First-principles data

crystal, space group, case, theory, volume [Å³ per atom], measured
ordered CdS₀.₅Se₀.₅, P4/nmm, -, rVV10, 22.6, -
NbTaO₅, Pmm2, -, PET-MAD-S 1.6+D3(BJ) (machine-learned potential), 13.8, -
AlMnSc₂O₆, P4/mmm, -, DFT-LDA, 9.3, -
magnesium hydride, Imma, initial space group C2/m, DFT (PBEsol), 16.7, MgH2 (P42/mnm): volume 10.27 Å³/atom (diffraction)
MgY2Ge2, P4/mbm, +1.5% biaxial strain in the (100) plane, SevenNet-0 (machine-learned potential), 23.0, -
ordered GeS₀.₃₇₅Se₀.₆₂₅, C2/m, external pressure of 0.5 GPa, DFT (PBE), 21.4, -
LaSi₂NbO₈, I-4m2, -, PET-OMat-S (machine-learned potential), 12.2, -
Sc₃InO₆, Pm, external pressure of 4 GPa, rev-vdW-DF2, 12.4, -
ordered Zr₀.₅Ti₀.₅O₂, P2₁, -, DFT-LDA, 10.3, -
α-cesium tin iodide, -, -, PW91, 49.9, "CsSnI3 (Pnma): volume 43.59 Å³/atom (300 K, diffraction)"
zincblende cadmium sulfide, -, "(111) biaxial strain, ε = -3%", DFT (PBE), 25.2, unstrained CdS (F-43m): volume 24.81 Å³/atom (diffraction)
fluorite-type chromium dioxide, -, -, MACE-MPA-0 (machine-learned potential), 9.6, CrO2 (P42/mnm): volume 9.50 Å³/atom (diffraction)